Computed values

Mo₂SeTe₃, sheet, +1% uniaxial strain along a shortest lattice vector, other dimensions held
functional: DFT-PBE
calculated band gap: 1.11 eV

BSbO₄ in No. 152
functional: DFT-PBE
calculated band gap: 2.25 eV

beta-TaNO in No. 14, +1.6% biaxial strain in the (010) plane
functional: DFT (LDA)
calculated band gap: 1.81 eV
measured: unstrained TaNO (P21/c): band gap = 2.5 eV

spinel Y₂ZnSe₄
functional: HSE06@PBE
calculated band gap: 1.06 eV

WMoO₆, sheet
functional: DFT-PBEsol
calculated band gap: 1.01 eV

SnSiGe₂ in No. 122
functional: HSE06@PBE
calculated band gap: 0.92 eV

GeSi14C in P3m1, +1.6% uniaxial strain along [11-20]
functional: DFT (r2SCAN)
calculated band gap: 0.00 eV

Ge₂BiSb₃Te₈, sheet, +2.25% biaxial strain in its plane
functional: DFT-PBE
remark: doubtful: the gap is so narrow that the bands may be crossed or inverted
calculated band gap: 0.09 eV

WMoTe₄, sheet
functional: LDA (VWN)
calculated band gap: 1.17 eV

Ga₂AlN₃ in No. 156, +1% biaxial strain in the (0001) plane
functional: HSEsol
calculated band gap: 3.53 eV
measured: Ga2AlN3 (alloy, P63mc): band gap = 4.09 eV (film, photoluminescence peak)

GeSi₃O₈ in No. 12, +2.25% biaxial strain in the (010) plane
functional: hybrid DFT (HSE06)
calculated band gap: 5.35 eV

M-type lutetium tantalate in No. 15
functional: HSE03
calculated band gap: 5.38 eV

In₃Al₂As₃Bi₂ in No. 8, on the lattice of In3Al2As3Sb2
functional: DFT-PBE
calculated band gap: 0.00 eV

gallium-II in No. 220, +3% uniaxial strain along [110]
functional: DFT (LDA)
calculated band gap: 0.00 eV
measured: unstrained Ga (phase not stated): band gap = 0 eV (a metal, no gap)

In₂AlGaN₄ in No. 156, +1.6% uniaxial strain along [11-20], other dimensions held
functional: PBE0@PBE
calculated band gap: 2.28 eV

Ca₃PTaO₇ in No. 107
functional: PBE+D3(BJ)
calculated band gap: 0.00 eV

Sn₂CGe in No. 156, +1% uniaxial strain along [0001]
functional: AM05
calculated band gap: 0.00 eV

double perovskite Ba₂AgO₆I, at 3 GPa
functional: hybrid DFT (HSE06)
calculated band gap: 1.04 eV

MgZn₄O₅ in No. 12, -1% biaxial strain in the (001) plane
functional: r2SCAN+D4
calculated band gap: 2.09 eV
measured: Zn0.8Mg0.2O (alloy, wurtzite, P63mc): optical gap = 3.75 eV (film, 300 K, nominal composition, Mg fraction 0.1725 by EDX, Tauc plot of absorption)

beta-GaAlO₃, +2.4% biaxial strain in the (010) plane
functional: HSE06@PBE
calculated band gap: 4.40 eV
measured: GaAlO3 (alloy, R-3c): band gap = 6.45 eV (film, XPS energy-loss onset)

Y2Si2O7 in Fd-3m, at 6 GPa
functional: HSE06@PBE
calculated band gap: 7.03 eV

MoSTe in No. 160, +1% uniaxial strain along [1-100]
functional: HSE06@PBE
calculated band gap: 0.87 eV

VSn2 in Fddd, +1.6% uniaxial strain along [010]
functional: DFT (LDA)
calculated band gap: 0.00 eV

dicalcium cuprate (Ca₂CuO₃) in No. 71
functional: PW91
calculated band gap: 0.00 eV
measured: band gap = 1.7 eV (electron spectroscopy)